- NbScSr2O6 [Amm2], (010) plane strained biaxially by -1.5%: WC calculated E_gap 1.08 eV
- rutile GeO2 [P42/mnm]: HSE calculated E_gap 3.54 eV [measured: band gap 4.68 eV (rutile, 10 K, optical absorption)]
- Zn2HgSeTe2 [P3m1], under an applied pressure of 4 GPa: B3LYP calculated E_gap 0.96 eV
- PbMgNi4 [P-6m2], under an applied pressure of 10 GPa: rSCAN calculated E_gap 0.00 eV
- HfAl2MgO6 [R32]: HSE calculated E_gap 5.45 eV
- lanthanum gallate [Imma], -1.5% [001] uniaxial strain: GGA-PBE calculated E_gap 3.21 eV [measured: unstrained LaGaO3 (Pnma): band gap 4.4 eV]
- HgSbS2 [R-3m], in the AuSbS2 lattice: GGA-PBE calculated E_gap 0.00 eV
- ZnMgO2 [R-3m]: WC calculated E_gap 2.35 eV [measured: Mg0.5Zn0.5O (alloy): band gap 4.5 eV (film)]
- Zr2HfO6 [P-3m1], under an applied pressure of 8 GPa: GGA-PBEsol calculated E_gap 3.40 eV
- Li2NaF3 [P2/m], (010) plane strained biaxially by +0.5%: GGA-PBEsol calculated E_gap 7.43 eV
- TiSiC2 [R3m]: HSE calculated E_gap 2.08 eV
- Ni4Co2FeMn [Pmm2], (010) plane strained biaxially by +1%: GGA-PBE calculated E_gap 0.00 eV
- PbSi5C6 [P3m1]: PBE0 calculated E_gap 1.62 eV
- Zn3Cd2S3Se2 [R3m], (0001) plane strained biaxially by +0.8%: r2SCAN+rVV10 calculated E_gap 1.72 eV
- Mo2SeS3 [P3m1]: HSE06@PBE calculated E_gap 1.27 eV [measured: Mo2SeS3 (alloy, P63/mmc): optical gap 1.79 eV (1 layer, photoluminescence)]
- bismuth antimonide [R3m], +3% [0001] uniaxial strain: LDA calculated E_gap 0.00 eV
- WMoS4 [Pmma]: GW (G0W0@PBE) calculated E_gap 1.21 eV [measured: WMoS4 (alloy, P63/mmc): band gap 1.4 eV (photoluminescence at ambient conditions)]
- AlSc2N3 [Immm], (001) plane strained biaxially by +0.5%: optB88-vdW calculated E_gap 0.57 eV
- CsKS [F-43m]: LDA calculated E_gap 1.92 eV
- GaAs [P63mc], on the lattice of GaP: HSE calculated E_gap 1.82 eV [measured: unstrained GaAs (F-43m): band gap 1.42 eV (300 K, bulk)]
- NbTa3ZrHfC6 [Cm], +2.25% [001] uniaxial strain: GGA-PBEsol calculated E_gap 0.00 eV
- mixed-valence perovskite AuCsCl3: HSE06@PBE calculated E_gap 1.09 eV
- scandium tantalate [I-4m2], +3% [100] uniaxial strain: HSE calculated E_gap 4.07 eV
- Al2BiLaO6 [I-42m]: PBE0@PBE calculated E_gap 4.55 eV
- SnMgO2 [P4mm]: PBE0@PBE calculated E_gap 3.17 eV
- K2PbO3 [Cmcm]: GGA-PBEsol calculated E_gap 1.16 eV
- NbScS4 [P2/m]: LDA calculated E_gap 0.00 eV
- ZnCd2Se3 [Imm2]: r²SCAN calculated E_gap 1.19 eV [measured: ZnCd2Se3 (alloy, P63mc): band gap 1.99 eV (295 K, photoluminescence)]
- magnesium sulfate [Cmcm], -2.25% strain along [010], no Poisson relaxation: PBE0@PBE calculated E_gap 8.83 eV
- GaIn5P6 [P3m1], -0.75% [0001] uniaxial strain: PBE+D4 calculated E_gap 0.53 eV
- ReO3-type tungsten trioxide, (001) plane strained biaxially by +2%: GGA-PBEsol calculated E_gap 0.44 eV [measured: unstrained WO3 (P21/c): band gap 2.76 eV]
- HfNiO3 [R3c], in the NiTiO3 lattice: GGA-PBEsol calculated E_gap 1.21 eV